When tetragonal TcLaSi (space group P4/nmm) is calculated with DFT (r2SCAN), the net moment is 0.0 μB per atom.
We ran r2SCAN on SnSe, doped with 10^19.03 cm⁻³ Na, grown at 300 °C with anion share 1 and 10^−2 bar of hydrogen, annealed at 250 °C (remark: in holes, at the solubility limit) and found that its log10 of the doping limit per cm³ is 19.93.
When tetragonal rhodium orthovanadate (space group I41md) is calculated with DFT (r2SCAN), the density is 5.96 g/cm³, the energy above competing phases is 18 meV/atom and the cohesive energy is 5.41 eV/atom.
We ran RPBE on the (112) face of tetragonal RuNiNdAs2 (space group P4/nmm) and found that its barrier to splitting gaseous CO in RPBE is 0.36 eV, its barrier to splitting adsorbed CO in RPBE is 2.67 eV, its transition-state energy for splitting CO in RPBE is 0.36 eV and its adsorption energy of whole CO in RPBE is -2.31 eV.
When orthorhombic BeNi5 (space group Cmmm) is calculated with DFT (r2SCAN), the volume is 10 Å³ per atom.
We ran the learned potential PET-MAD, at its own relaxed structure and not DFT's on AcInGe (space group Cmcm) and found that its volume in a learned potential, at its own relaxed structure is 30.65 Å³ per atom, its formation energy in a learned potential, at its own relaxed structures is -0.539 eV per atom and its energy above rivals in a learned potential, at its own relaxed structures is 87 meV per atom.
We ran PET-OMat, on slabs that it relaxed and DFT didn't on Li2EuTe2 (space group P-3m1) (face: (0 0 1)) and found that its mean surface energy of the equilibrium shape, from slabs that a learned potential alone relaxed is 0.24 J/m², its share of the equilibrium shape on its main form of face, from slabs that a learned potential alone relaxed is 79 %, its flatness of the equilibrium shape, from slabs that a learned potential alone relaxed is 1.18, its elongation of the equilibrium shape, from slabs that a learned potential alone relaxed is 1, its sphericity of the equilibrium shape, from slabs that a learned potential alone relaxed is 0.84 and its share of the equilibrium shape on {001}, from slabs that a learned potential alone relaxed is 21 %.
When trigonal Zn2HgF6 (space group P-31m) is calculated with r2SCAN+rVV10, the energy of formation is -2.3 eV per atom.
Experimentally, Li2ZrF6 (P-31m) has a volume of 11.09 Å³/atom (diffraction). When Li2ZrF6 (space group P-31m) is calculated with r2SCAN+rVV10, the volume is 11 Å³ per atom.
In the lab, CuGaSe2 (I-42d) shows a band gap of 1.68 eV (chalcopyrite). When chalcopyrite CGSe is calculated with HISS, the theoretical band gap by HISS is 1.88 eV and the theoretical excess of the least direct gap over the band gap by HISS is 0.00 eV.
When Sr3MgNb2O9 (hexagonal perovskite, P-3m1) is measured, the density is 5.378 g/cm³ (ceramic, X-ray density). When trigonal strontium magnesium niobate (space group P-3c1) is calculated with DFT (r2SCAN), the density is 5.34 g/cm³, the energy above competing phases is -46 meV/atom and the cohesive energy is 6.25 eV/atom.
When Li2Si2O5 (space group Ccc2) is calculated with r2SCAN+rVV10, the theoretical band gap is 5.9 eV.
When HfO2: monoclinic HfO2 with 1 C and 1 F added, and 3 O removed, in charge state −1, structure b04db1 is calculated with PBEsol, the energy from the start is -0.67 eV.
When trigonal ZnGeP2S6 (space group P-31c) is calculated with DFT (r2SCAN), the volume is 22 Å³ per atom.
When cubic InTlAc2 (space group Pm-3m) is calculated with r2SCAN+rVV10, the theoretical band gap is 0.0 eV.
When monoclinic CdAuPt2 (space group P2/m) is calculated with DFT-PBE, the theoretical band gap is 0.0 eV.
We ran r2SCAN+rVV10 on monoclinic TlBiAs2O8 (space group C2) and found that its density is 7.09 g/cm³, its energy above competing phases is 38 meV/atom and its cohesive energy is 4.13 eV/atom.
When cubic barium metatantalate (space group Fm-3m) (element: O, temperature: 1200, vacancies: 2) is calculated with PET-MAD, by classical dynamics (remark: an upper limit), the log10 of O's tracer diffusion coefficient (or its upper limit) at 1200 K with 2% of its sites empty, in dynamics under a universal potential is -7.73 cm²/s and the log10 of O's ionic conductivity (or its upper limit) at 1200 K with 2% of its sites empty, in dynamics under a universal potential is -2.21 S/cm.
We ran r2SCAN+rVV10 on the (110) surface of half-Heusler ZrNiSn (space group F-43m) (no spin) and found that its surface energy is 2.3 J/m².
When NaBi5Re2O16 (space group P-1) is calculated with r2SCAN+rVV10, the volume is 15 Å³ per atom.
We ran DFT (r2SCAN) on trigonal Li2Hf5C2N10 (space group P-3m1) and found that its energy of formation is -1.3 eV per atom.
We ran r2SCAN+rVV10 on monoclinic SnTi7Pb2O20 (space group P2/c) and found that its theoretical band gap is 2.4 eV.
We ran DFT (r2SCAN) on rhombohedral La8NaH8S6 (space group R3m) and found that its net moment is 0.0 μB per atom.
When the (131) face of orthorhombic Pd4P (space group Cmmm) is calculated with DFT (r2SCAN), the work function is 5.0 eV.